r²SCAN+rVV10 gives LiAgCl2 (space group No. 166) (under uniaxial strain of -3% in the [0001] direction) a volume per atom of 19 Å3/atom.

GFN1-xTB (tight binding) gives SnSi (space group No. 216) (Pmm2 atomic arrangement with 100% mixed pairs) a volume per atom of 27 Å3/atom.

LDA gives NbP (niobium phosphide) (space group No. 187) (-2.25% biaxial strain parallel to (10-10)) a volume per atom of 15 Å3/atom.

rev-vdW-DF2 predicts that GeSi4C5 (space group R3m) (at 3 GPa) has a volume per atom of 11 Å3/atom.

PET-MAD-S 1.6 (machine-learned potential) predicts that Sn9Si3O16 (space group No. 21) (+1.5% biaxial strain parallel to (001)) has a volume per atom of 15 Å3/atom.

PBEsol gives Mg2CdWTe6 (space group No. 44) a volume per atom of 36 Å3/atom.

revPBE gives hexagonal potassium bismuthide (space group No. 194) a volume per atom of 48 Å3/atom. Experiment gives it a volume of 45.17 Å³/atom (diffraction).

PBE+D3(BJ) gives ScB5N6 (space group P-6m2) a volume per atom of 11 Å3/atom.